First-principles data

Calculations on a 2D sheet of As₂Br₂HfTi (+1% biaxial strain in its plane) with HSE06 (remark: doubtful) yield an electron affinity of 3.55 eV. With r2SCAN, we obtain for O₃PbV (P4mm, #99) (spins alternating (001) planes) a largest spin moment on one atom of 0.986 μB. With LDA, we obtain for AlCu₂Ni (P2/m, #10) (-1% biaxial strain in the (001) plane) a density of states within about 0.2 eV of the Fermi level of 0.439 states/eV per atom and a mean Fermi velocity of 5.510 10⁵ m/s. Calculations on CaO₆Sn₂Sr (Fm-3m, #225) with PBE (remark: doubtful) yield a hole mass (harmonic mean over directions) of 1.037 m_e. Calculations on CeGa₂O₆Pb (R32, #155) with PBE yield a volume of 12.1 Å³/atom. Calculations on rock-salt AgCl (Fm-3m) with r2SCAN yield a lattice constant a of 5.542 Å, a density of 5.593 g/cm³ and a mean distance to the nearest neighbour of 2.771 Å. When it is measured, a = 5.55 Å (298 K) and the density is 5.571 g/cm³ (chlorargyrite, rock salt, 299 K, X-ray diffraction). Calculations on a 2D sheet of Br₆HgSn with HSE06 yield an ionization potential of 7.91 eV. Calculations on CuZn2InSe4 (I-42m) (at 2 GPa) with PBE yield a calculated smallest direct gap of 0.285 eV. With PBE, we obtain for Ba₂Br₂O (Cmmm, #65) a formation energy of -2.37 eV/atom. With PBE+D3(BJ), we obtain for MgO₄Sn₃ (Cm, #8) (+2.4% uniaxial strain along [001], other dimensions held) an energy relative to the unstrained cell of 1.949 meV/atom and a uniaxial stress, positive in tension of 1.528 GPa. Calculations on a 2D sheet of As₄S₃Se₃ (+1% uniaxial strain along a shortest lattice vector) with PBE yield a lattice constant b of 11.69 Å, a mean distance to the nearest neighbour of 2.332 Å, a height between the outermost atoms of 2.753 Å, a shortest distance from As to its first shell of neighbours of 2.279 Å, a longest distance from As to its first shell of neighbours of 2.453 Å and a transverse strain in the plane of -0.219 %. Calculations on hexagonal S₂W (+3% biaxial strain in the (0001) plane, other dimensions held) with r2SCAN+rVV10 (remark: without LO-TO splitting) yield a highest zone-center phonon of 425 cm-1. When unstrained S2W (P63/mmc) is measured, the highest zone-centre phonon is 438.3 cm⁻¹ (powder, 300 K, infrared reflectance). Calculations on SnSi3C4 (P3m1) (+1% biaxial strain in the (0001) plane) with PBEsol yield a strain normal to the (0001) plane of -0.259 %. Calculations on cubic perovskite F₃MgNa with PBEsol yield a density of 2.924 g/cm³, a mean distance to the nearest neighbour of 2.111 Å, a lattice constant a of 3.898 Å and a shortest distance from Mg to another atom of 1.949 Å. When F3MgNa (Pm-3m) is measured, a = 3.955 Å (perovskite, high-temperature form, above 900 C). When F3MgNa (neighborite, Pnma) is measured, the density is 3.06 g/cm³ (calculated from lattice constants, X-ray cell). With rigid-ion Morse (force field), we obtain for ZrSiO4 (F-43m) a longitudinal speed of sound in a polycrystal of 7.914 km/s, a transverse speed of sound in a polycrystal of 2.949 km/s and an elastic Debye temperature of 343.6 K. Experiment gives ZrSiO4 (I41/amd) a Debye temperature of 718 K (single crystal, from elastic constants, mean sound speed from measured single-crystal elastic constants). Experiment gives ZrSiO4 (zircon (metamict)) a transverse speed of sound of 4.086 km/s (298 K, metamict, radiation-damaged; Hill average, ultrasonic pulse). Experiment gives ZrSiO4 (zircon, metamict) a longitudinal speed of sound of 8.308 km/s (single crystal, 298 K, metamict (radiation-damaged), Hill average from single-crystal elastic constants, ultrasonic pulse). With GFN1-xTB (tight binding), we obtain for MoSeS (P-3m1) (+1.6% biaxial strain in the (0001) plane, other dimensions held) (remark: doubtful: it relaxed to a cell whose proportions differ from the given one's by over 8%) an electron effective mass of 0.79 m_e. With PBEsol, we obtain for CoSiV (P-62m, #189) (on the lattice of TiCoSi) a density of states within about 0.2 eV of the Fermi level of 1.072 states/eV per atom, a spin polarisation near the Fermi level of 28.96 % and a largest spin moment on one atom of 0.500 μB. Calculations on Ba₂O₆TiZr (P4/mmm, #123) (at 8 GPa) with r2SCAN yield a hole mass (harmonic mean over directions) of 1.256 m_e. Calculations on GePdPt₃Si₃ (Pm, #6) (-1% uniaxial strain along [100]) with SevenNet-l3i5 (machine-learned potential) yield an energy relative to the unstrained cell of 0.551 meV/atom and a uniaxial stress, positive in tension of -1.115 GPa. Calculations on chalcopyrite NaPN2 (I-42d) (-2.4% biaxial strain in the (001) plane) with GLLB-SC yield an electron effective mass of 0.77 m_e. Calculations on SnS2 (I4/m) (+1.5% uniaxial strain along [001]) with SevenNet-0 (machine-learned potential) yield a volume of 28.1 Å³/atom. Calculations on La3Tl (Pm-3m) with r2SCAN yield a density of states within about 0.2 eV of the Fermi level of 1.316 states/eV per atom and a mean Fermi velocity of 2.984 10⁵ m/s. Calculations on GaNbO₄ (I-4m2, #119) with PBEsol yield a formation energy of -2.33 eV/atom. With PBEsol, we obtain for AgSeVO5 (Pbcm) (-0.75% biaxial strain in the (100) plane) (remark: doubtful) an electron effective mass of 0.86 m_e.